DFT results

Task: estimate the LDA result for monoclinic Sn2Pb3Si3 [Pm].
Answer: volume 28.5 Å³ per atom

Q: What does LDA give for In2Al2S3Se [Pm] (+1.5% biaxial strain in the (010) plane, other dimensions held)?
A: The electron effective mass is 0.35 electron masses.

Q: What does r2SCAN give for BaAlSi [P-6m2] (-0.5% biaxial strain in the (0001) plane) (remark: without LO-TO splitting)?
A: The highest zone-center phonon is 426 cm⁻¹.

Task: estimate the optB88-vdW result for cubic Ni2AuSn [Fm-3m].
Answer: density of states within about 0.2 eV of the Fermi level 0.567 states/eV per atom and mean Fermi velocity 6.251 10⁵ m/s

Task: estimate the PBEsol result for ErNbO4 [I-4m2].
Answer: lattice constant a 3.993 Å, lattice constant c 10.83 Å, density 6.236 g/cm³ and mean distance to the nearest neighbour 2.005 Å

Task: estimate the PBE0@PBE result for a sheet of HfZrSn4S12 (+4% uniaxial strain along a shortest lattice vector).
Answer: electron affinity 4.98 eV

Task: estimate the HSE06 result for hexagonal chromium disilicide (+1.2% uniaxial strain along [0001]).
Answer: calculated smallest direct gap 1.655 eV
In experiments on unstrained CrSi2 (P6222), the smallest direct gap is 0.67 eV (optical absorption).

Q: What does r2SCAN give for monoclinic Fe3Pt2Pd3Ni4 [P2/m]?
A: The density of states within about 0.4 eV of the Fermi level is 0.620 states/eV per atom, the spin polarisation near the Fermi level is -54.09 % and the largest spin moment on one atom is 3.386 μB.

Task: estimate the WC result for tetragonal copper(I) orthovanadate (Cu3VO4) [I-42m].
Answer: calculated band gap 0.00 eV
Measurements on it find an optical gap of 1.17 eV (roughly, at an unstated temperature, by diffuse reflectance, on a powder).

Q: What does PBE give for NbTa [Pm-3m]?
A: The elastic constant C44 is 44.91 GPa, the Poisson's ratio (Hill average) is 0.379, the longitudinal speed of sound in a polycrystal is 4.519 km/s, the transverse speed of sound in a polycrystal is 1.994 km/s and the elastic Debye temperature is 254.5 K.
In the lab, NbTa (alloy, Im-3m) shows a Debye temperature of 260 K (calorimetric, low-temperature specific heat).

Task: estimate the WC result for orthorhombic Pb5S2Se3 [Immm] (at 0.5 GPa).
Answer: volume 27.6 Å³ per atom

Q: What does r2SCAN give for orthorhombic TaWCr2P4 [Amm2] (at 9 GPa)?
A: The lattice constant a is 3.113 Å, the lattice constant b is 6.219 Å, the lattice constant c is 10.88 Å, the density is 9.342 g/cm³, the mean distance to the nearest neighbour is 2.345 Å and the shortest distance from Cr to its first shell of neighbours is 2.306 Å.

Task: estimate the MACE-MPA-0 (machine-learned potential) result for tetragonal TiMoPt3Co3 [P-4m2].
Answer: shear modulus (Hill average) 115.5 GPa, Young's modulus (Hill average) 298.8 GPa, elastic constant C11 366.5 GPa, elastic constant C12 193.1 GPa, elastic constant C13 177.8 GPa and elastic constant C33 345.9 GPa

Task: estimate the optB86b-vdW result for tetragonal germanium(II) oxide (GeO) [P4/nmm].
Answer: volume 14.2 Å³ per atom

Q: What does PBE give for monoclinic Ga4PAs2Sb [Pm]?
A: The shortest distance from As to its first shell of neighbours is 2.468 Å and the longest distance from As to its first shell of neighbours is 2.527 Å.

Q: What does PBE give for InYB2N4 [Pmm2]?
A: The density is 5.121 g/cm³, the mean distance to the nearest neighbour is 1.660 Å, the lattice constant a is 2.881 Å, the lattice constant b is 5.413 Å, the lattice constant c is 5.850 Å and the mean distance from the B site to its 3 nearest neighbours is 1.541 Å.

Task: estimate the LDA result for LuVIn [Fmm2] (+1.5% biaxial strain in the (010) plane).
Answer: density of states within about 0.4 eV of the Fermi level 0.891 states/eV per atom and largest spin moment on one atom 1.769 μB

Q: What does r2SCAN give for tetragonal WReO6 [P4/mmm] (+0.75% biaxial strain in the (001) plane)?
A: The calculated band gap is 0.00 eV.

Q: What does PBE give for elpasolite dipotassium sodium aluminum hexafluoride (+2% biaxial strain in the (111) plane)?
A: The energy relative to the unstrained cell is 2.986 meV/atom and the mean in-plane stress, positive in tension is 1.590 GPa.

Task: estimate the PBEsol result for tetragonal TaMoCo6 [P4/mmm] (at 10 GPa).
Answer: lattice constant a 4.998 Å, lattice constant c 3.530 Å, density 11.87 g/cm³, mean distance to the nearest neighbour 2.471 Å, shortest distance from Mo to its first shell of neighbours 2.473 Å and longest distance from Mo to its first shell of neighbours 2.499 Å

Q: What does PBE+U give for tetragonal EuNi2GeSb [P4/nmm]?
A: The largest spin moment on one atom is 6.710 μB.

Task: estimate the PBEsol result for rhombohedral La2PbHfO6 [R-3] (at 6 GPa).
Answer: calculated smallest direct gap 2.283 eV

Task: estimate the PBE result for BaPt2Se3 [P41212] (on the lattice of BaPt2S3).
Answer: electron effective mass 0.97 electron masses

Q: What does r2SCAN give for tetragonal LaLuSc2O6 [I-42m]?
A: The density is 6.582 g/cm³, the mean distance to the nearest neighbour is 2.121 Å, the lattice constant a is 5.609 Å, the lattice constant c is 8.016 Å and the mean distance from the Sc site to its 6 nearest neighbours is 2.062 Å.